Calculated properties

KSb (space group P212121) / r2SCAN+rVV10 / volume: 38.0 Å³ per atom; vs lab value: KSb (P21/c): volume 37.95 Å³/atom (diffraction)
Ba₂P₂O₇ (space group P6̄2m, #189) / r²SCAN / volume: 16.4 Å³ per atom; vs lab value: Ba2P2O7 (Pnma): volume 16.33 Å³/atom (298 K, diffraction)
Pd2PtCdTl2 (space group Cmmm) / r²SCAN / volume: 21.3 Å³ per atom
Ni₂TaTeSe (space group Pnma, #62) / r2SCAN+rVV10 / volume: 18.5 Å³ per atom